PET-OMat-S (machine-learned potential) predicts that GaAlP2 [R3m] has a mean atomic volume of 20.9 Å³/atom.
PET-OMat-S (machine-learned potential) predicts that SnPbSi3Ge5 [Cm, #8] has a mean atomic volume of 25.4 Å³/atom.
r²SCAN+D3(BJ) predicts that Sn3Se2S4 [P-1] has a mean atomic volume of 24.1 Å³/atom.
DFT-PBE gives GaAl3N3P [P3m1] a mean atomic volume of 12.8 Å³/atom.
MEAM (force field) gives L11 NiCu a mean atomic volume of 11.3 Å³/atom.
PET-OMAD-S (machine-learned potential) gives MnP-type iridium monosilicide [Pnma, #62] a mean atomic volume of 14.0 Å³/atom. When it is measured, the volume is 13.99 Å³/atom (diffraction).
DFT-PBEsol gives cesium hafnium chloride (Cs2HfCl6) [Fm-3m, #225] a mean atomic volume of 30.4 Å³/atom.
DFT-PBEsol gives CaPbSnHfO6 [Pmm2, #25] a mean atomic volume of 13.7 Å³/atom.
PET-MAD-S 1.6 (machine-learned potential) gives γ-copper(I) chloride a mean atomic volume of 19.1 Å³/atom. When it is measured, the volume is 19.90 Å³/atom (diffraction).
PET-OMat-S (machine-learned potential) gives In2AlSb3 [P3m1, #156] a mean atomic volume of 34.3 Å³/atom.
PET-OMAD-S (machine-learned potential) predicts that ordered Ga0.5Al1.5O3 [R-3, #148] has a mean atomic volume of 9.4 Å³/atom.
MEAM (force field) gives D1a WNi4 a mean atomic volume of 11.7 Å³/atom. In experiments on it, the volume is 11.67 Å³/atom (diffraction).
DFT-PBE predicts that ordered Ge0.625Si0.375 [P3m1, #156] has a mean atomic volume of 22.3 Å³/atom.
DFT-PBEsol gives Pt3SiGe [Cmcm, #63] a mean atomic volume of 15.5 Å³/atom.
DFT-PBE predicts that Y2HfO5 [Cmcm, #63] has a mean atomic volume of 15.7 Å³/atom.
DFT-PBEsol gives Co3Cu [I4/mmm, #139] a mean atomic volume of 10.6 Å³/atom.
SevenNet-l3i5 (machine-learned potential) gives D022-TiGa3 a mean atomic volume of 15.9 Å³/atom. In experiments on TiGa3 (I4/mmm), the volume is 15.67 Å³/atom (diffraction).
DFT (r2SCAN) predicts that ordered In0.4Ga0.6As0.8Sb0.2 [R3m, #160] has a mean atomic volume of 26.3 Å³/atom.
DFT-PBE gives TiWO5 [Pmn21] a mean atomic volume of 13.5 Å³/atom.
DFT-PBEsol predicts that ordered Ga0.6Al0.4As0.2Sb0.8 [Cm, #8] has a mean atomic volume of 27.6 Å³/atom.
MACE-MPA-0 (machine-learned potential) gives K8TiPbO8 [P1] a mean atomic volume of 20.7 Å³/atom.
DFT-PBE gives zinc-blende ZnSe [F-43m, #216] a mean atomic volume of 23.6 Å³/atom. Measurements on ZnSe (F-43m) find a volume of 22.55 Å³/atom (diffraction).
PET-OMAD-S (machine-learned potential) gives Ca2Ge2Se3Te3 [Cm] a mean atomic volume of 27.6 Å³/atom.
PET-MAD-S 1.6 (machine-learned potential) predicts that B1 lithium chloride has a mean atomic volume of 16.8 Å³/atom. Measurements on it find a volume of 17.00 Å³/atom (diffraction).
MACE-MPA-0 (machine-learned potential) gives Al4PAs3 [Pm] a mean atomic volume of 22.8 Å³/atom.
PET-OMat-S (machine-learned potential) predicts that Pt4Bi7Sb [R3, #146] has a mean atomic volume of 26.2 Å³/atom.
optB88-vdW gives B1 scandium nitride a mean atomic volume of 11.4 Å³/atom. When it is measured, the volume is 11.39 Å³/atom (diffraction).
DFT (r2SCAN) predicts that Ni4Pt2Si3 [Amm2, #38] has a mean atomic volume of 12.5 Å³/atom.
PET-OMAD-S+D3(BJ) (machine-learned potential) gives MoSeTe [Pmma, #51] a mean atomic volume of 20.8 Å³/atom.
MACE-MPA-0 (machine-learned potential) gives LaSc2BiO6 [Pmm2, #25] a mean atomic volume of 15.7 Å³/atom.
DFT-PBEsol gives awaruite (FeNi3) a mean atomic volume of 10.6 Å³/atom. When FeNi3 (Pm-3m) is measured, the volume is 11.14 Å³/atom (diffraction).
EAM (force field) predicts that MoCo3 [Pm-3m, #221] has a mean atomic volume of 12.3 Å³/atom. Measurements on MoCo3 (P63/mmc) find a volume of 11.69 Å³/atom (diffraction).